DFT results

Al₂AsSb [R3m, no. 160] by HSE06 hybrid DFT -> calculated band-gap energy 1.10 eV
Te-I, +2% biaxial strain in the (0001) plane, other dimensions held by DFT (PBEsol) -> E_strain 3.950 meV per atom, mean in-plane normal stress in the tension-positive convention 1.158 GPa
W₆GaAl [Pm3̄, no. 200] by DFT (PBE) -> N(E) within ~0.2 eV of EF 0.400 states/eV per atom
4H-Ag [P6₃/mmc, no. 194], +2.25% shear strain between [1-100] and [0001] by DFT (PBE) (remark: doubtful) -> E_strain 0.549 meV per atom
In₂PAs [P4̄m2, no. 115], at 2 GPa by DFT-LDA -> volume per atom 25.1 Å³ per atom
rutile SnO₂ [P4₂/mnm, no. 136] by DFT-LDA (remark: doubtful) -> elastic modulus C12 180.1 GPa [expt.: C12 177 GPa (single crystal, ultrasonic pulse superposition)]
α-B₆O, -4.5% uniaxial strain along [0001] by MACE-MPA-0 (machine-learned potential) -> E_strain 20.69 meV per atom, longitudinal stress in uniaxial tension (+) or compression (−) -20.46 GPa
SiO₂ [Ima2, no. 46] by PET-OMAD-S (machine-learned potential) -> volume per atom 18.2 Å³ per atom [expt.: SiO2 (P3221): volume 12.55 Å³/atom (diffraction)]
MnP-type NiSi, -0.5% biaxial strain in the (001) plane by SevenNet-l3i5 (machine-learned potential) -> volume per atom 12.2 Å³ per atom [expt.: unstrained NiSi (Pnma): volume 12.15 Å³/atom (diffraction)]
Ga3Al2N5 [I-4m2] by DFT-LDA -> electron effective mass 0.24 m0
AgCuS [Cmcm], +2.4% uniaxial strain along [100] by DFT (PBEsol) -> calculated band-gap energy 0.40 eV [expt.: unstrained AgCuS (room-temperature orthorhombic (beta), Cmc21): band gap 1.25 eV (powder, 300 K, diffuse reflectance)]
GaCrO₃ [R3c, no. 161] by MACE-MPA-0 (machine-learned potential) -> softest optical mode frequency at q = 0 (negative if unstable) 168.1 1/cm
Tl₂Cu₂SnS₄ [Ibam, no. 72] by DFT (PBE) (remark: doubtful: the gap is so narrow that the bands may be crossed or inverted) -> calculated Eg^dir 0.423 eV
CoRuGeSi [P4mm], -3% biaxial strain in the (110) plane by DFT (PBEsol) -> unit-cell edge length a 3.105 angstrom, lattice constant c 5.077 angstrom, ρ 8.854 g/cm³, average nearest-neighbour interatomic distance 2.310 angstrom, d_min(Co–first shell) 2.276 angstrom, first-shell Co bond distance (max.) 2.381 angstrom
AsTaO₄ [Cmcm, no. 63] by r²SCAN+rVV10 (remark: doubtful: it includes the strain energy of another functional's geometry) -> formation energy -2.24 eV per atom
AuHgSn₈ [C222, no. 21], +0.8% uniaxial strain along [100] by vdW-DF2 (remark: doubtful) -> N(E) within ~0.2 eV of EF 0.501 states/eV per atom
InVSi₂S₂ [P4mm, no. 99] by DFT (PBEsol) -> net magnetic moment μ 0.11 Bohr magnetons per atom
CdHgSeTe [P3m1], -3% biaxial strain in the (0001) plane, other dimensions held by TPSS -> calculated band-gap energy 0.00 eV
alpha-Sn [Fd3̄m, no. 227] by GFN1-xTB (tight binding) -> volume per atom 34.4 Å³ per atom [expt.: volume 34.19 Å³/atom (diffraction)]
ThSi [P6₃/mmc, no. 194], started as NiAs type by WC -> N(E) within ~0.2 eV of EF 0.862 states/eV per atom, average band velocity magnitude at EF 3.622 10⁵ m/s
Ta₂MoSe₈ [Cmmm, no. 65] by PET-OMAD-S (machine-learned potential) -> G_VRH 26.57 GPa, Young's modulus (Voigt–Reuss–Hill average) 71.20 GPa
AlBNAs [R3m, no. 160] by RPBE -> softest optical mode frequency at q = 0 (negative if unstable) 156.8 1/cm
Ti₃Nb₃Al₂C₄ [P3̄m1, no. 164] by PW91 -> formation energy -0.76 eV per atom
HfZrS2Se2 [P3m1], +1.2% biaxial strain in the (0001) plane by GLLB-SC -> calculated Eg^dir 2.024 eV
4H-Ge [P6₃/mmc, no. 194] by Tersoff (force field) -> volume per atom 22.6 Å³ per atom [expt.: Ge (Fd-3m): volume 22.64 Å³/atom (298 K, diffraction)]
HfNbTi₂O₈ [C222, no. 21] by DFT (PBEsol) -> maximum spin magnetic moment on a single atom 0.154 μB
BaSrBi [Imm2, no. 44] by MACE-MPA-0 (machine-learned potential) -> volume per atom 42.6 Å³ per atom
In₂Hf₂O₇ [C2/m, no. 12] by DFT (PBE) -> calculated band-gap energy 2.59 eV
W₂Mo₂S₇Se [Pm, no. 6] by PBE+D3(BJ) -> formation energy -0.93 eV per atom
PtNiSi [P6₃/mmc, no. 194] by PET-OMat-S (machine-learned potential) -> formation energy -0.49 eV per atom
NaLuTi₂O₆ [Amm2, no. 38], at 7.5 GPa by WC -> volume per atom 10.9 Å³ per atom
Ga4NPAs2 [R3m] by DFT (PBEsol) -> ρ 5.150 g/cm³, average nearest-neighbour interatomic distance 2.239 angstrom, unit-cell edge length a 3.775 angstrom, lattice constant c 37.13 angstrom, mean first-shell distance at the Ga site 2.316 angstrom